Simulation summary

formula  space group  method  bulk modulus [GPa]  measured
TbPO4  I41/amd  vdW-DF2, under hydrostatic pressure  130  -
cubic NaClO₃  -  rVV10  33  bulk modulus 25.6 GPa (single crystal, 298 K, from single-crystal elastic constants)
MnAl₂O₄ spinel  Fd3̄m, #227  vdW-DF-cx  189  bulk modulus 200 GPa (single crystal, Brillouin scattering)
L10 NbIr  -  revPBE  252  bulk modulus 301 GPa (CuAu type)